Calculations on a (101̄0)-oriented surface of hexagonal NaCdBi (space group P6₃mc) with r2SCAN+rVV10 yield a surface energy of 0.54 J/m2. Calculations on tetragonal FeNi₂Cu (space group P4/mmm) with r²SCAN yield a volume of 11.1 Å³/atom. With r²SCAN, we obtain for monoclinic magnesium hafnate (space group Pc) a volume of 11.4 Å³/atom. Calculations on rhombohedral FeAlO₃ (space group R3c) with HSE yield a calculated band gap of 3.85 eV. With r²SCAN, we obtain for cubic CdMn₃S₄ (space group P4̄3m) a bulk modulus of 60 GPa. With PET-MAD, harmonic, on a structure that the potential relaxed and DFT didn't, we obtain for trigonal Ca₄Ga₅As (space group P3̄m1) a lowest optical phonon at Γ (negative if imaginary) by a learned potential of 36 cm⁻¹, a highest phonon at Γ without the LO shift by a learned potential of 259 cm⁻¹, a lowest phonon among the waves that double the cell (negative if imaginary) by a learned potential of 16 cm⁻¹, a most imaginary phonon (negative, or 0 if there is none) by a learned potential of 0 cm⁻¹, a top of the phonon spectrum by a learned potential of 276 cm⁻¹ and a mean phonon frequency by a learned potential of 147 cm⁻¹. Calculations on the (310) surface of Hg3Cd4Te6I2 (space group Cm) with r2SCAN+rVV10 yield a surface energy of 0.26 J/m2. With r2SCAN+rVV10, we obtain for triclinic Bi₂AlO₅ (space group P1) a density of 8.36 g/cm³, an energy above competing phases of 43 meV/atom and a cohesive energy of 4.77 eV/atom. Calculations on tetragonal ErYO₂(SeO₄) (space group I4₁/a) with r2SCAN+rVV10 yield a formation energy of -2.65 eV/atom. Calculations on triclinic Ti₃Nb₂Mn₆Zn (space group P1̄) with r²SCAN yield a bulk modulus of 100 GPa. Calculations on monoclinic RuV₂O₅ (space group Cc) with r2SCAN+U yield a calculated least direct gap of 0.23 eV. Calculations on Cu2V6O15 (space group C2/m) with r²SCAN (remark: the magnetic order is undecided) yield a largest atomic moment of 0.36 μB, a magnetisation of 0.09 T, a size of the spin polarisation at Fermi level of 100 % and a lead of parallel spins over the best other order of 0.0 meV per magnetic atom. With HSE, we obtain for Fe2GeO5 (space group P42/mbc) a largest atomic moment of 3.73 μB, a magnetisation of 0.00 T and a lead of parallel spins over the best other order of -222 meV per magnetic atom. Calculations on LaFe2Ge2 (space group I4/mmm) with GGA-PBEsol yield a magnetic moment of 0.00 μB/atom. With r²SCAN, we obtain for tetragonal Cs₅LuNi₄O₁₀ (space group I4̄) a largest atomic moment of 1.69 μB, a magnetisation of 0.00 T and a lead of parallel spins over the best other order of -216.9 meV per magnetic atom. As measured, NiS2 (cubic pyrite, Pa-3) has a band gap of 0.3 eV (300 K, optical studies). Calculations on orthorhombic nickel disulfide (space group Pnnm) (double counting: fixed, bands: r2scan, kelvin: 600) with r2SCAN+DMFT at 600 K with a fixed double counting, paramagnetic yield a paramagnet's gap by DMFT of 0.0 eV, a paramagnet's largest lasting local moment along one axis by DMFT of 0.48 μB and a largest instantaneous local moment along one axis by DMFT of 1.12 μB. With r²SCAN, we obtain for a (211)-oriented surface of cubic SnGe₇ (space group P4̄3m) a surface energy of 1.05 J/m2. With r²SCAN, we obtain for orthorhombic Al₃NbO₆ (space group Cmcm) a density of 4.52 g/cm³, an energy above competing phases of 53 meV/atom and a cohesive energy of 6.50 eV/atom. With r²SCAN, we obtain for Zr3Mo2Co2Si2 (space group P-6m2) a volume of 16.3 Å³/atom. With r²SCAN, we obtain for low-temperature Mn₄Al₁₁ a magnetic moment of 0.14 μB/atom. With r2SCAN+U, we obtain for rhombohedral CuMoO₃ (space group R3̄c) a magnetic moment of 0.20 μB/atom. Calculations on rhombohedral Ge₃WN₆ (space group R3̄m) with r²SCAN yield a volume of 11.8 Å³/atom. With HSE, we obtain for tetragonal magnesium indium telluride (space group I4̄) a calculated least direct gap of 2.03 eV. Calculations on orthorhombic Ta₂Ir₅Si (space group Pbam) with r²SCAN yield a volume of 14.8 Å³/atom.